Simulation summary

With hybrid DFT (HSE06), we obtain for CsGeB3O7 (space group Pna21) an energy of formation of -2.33 eV/atom.
Calculations on Ba3 Cs2 O14 P4 (space group P2_12_12_1) with revPBE+D3 yield an energy of formation of -2.60 eV/atom.
Calculations on TiB (space group Pnma) with PET-MAD (a learned potential that was trained on r²SCAN), at its own relaxed structure and not DFT's yield an energy of formation of -0.92 eV/atom. Experimentally, TiB (Pnma) has a formation enthalpy of -0.83 eV/atom (298 K, high-temperature equilibrium).
Calculations on silver aluminum telluride (space group I-42d) with vdW-DF-cx yield an energy of formation of -0.27 eV/atom.
Calculations on hexaindium heptasulfide (space group P2_1/m) with DFT-PBEsol yield an energy of formation of -0.55 eV/atom.
Calculations on B2 PdAl (space group Pm-3m) with BEEF-vdW, with its ensemble's spread yield an energy of formation of -0.83 eV/atom. Measurements on PdAl (phase not stated) find a formation enthalpy of -180 kJ/mol.
With vdW-DF-cx, we obtain for Be3Mn4Si3O12S (space group P-43n) an energy of formation of -2.30 eV/atom.
With RPBE, we obtain for Na6 O1 S8 Si3 (space group P2_1/c) an energy of formation of -1.17 eV/atom.
With HSEsol, we obtain for B2 Co3 Lu1 (space group P6/mmm) an energy of formation of -0.35 eV/atom.
With DFT-PBE, we obtain for scheelite strontium tungstate an energy of formation of -2.68 eV/atom. In the lab, it shows a formation enthalpy of -393 kcal/mol (298 K).
Calculations on Sr2YbNbO6 (space group P21/c) with DFT (LDA) yield an energy of formation of -3.32 eV/atom.
Calculations on Sr(NO3)2 (space group Pa-3) with vdW-DF2 yield an energy of formation of -1.13 eV/atom. Experiment gives Sr(NO3)2 (Pa-3) a formation enthalpy of -978.6 kJ/mol (298.15 K, National Bureau of Standards Technical Note 270 selected value).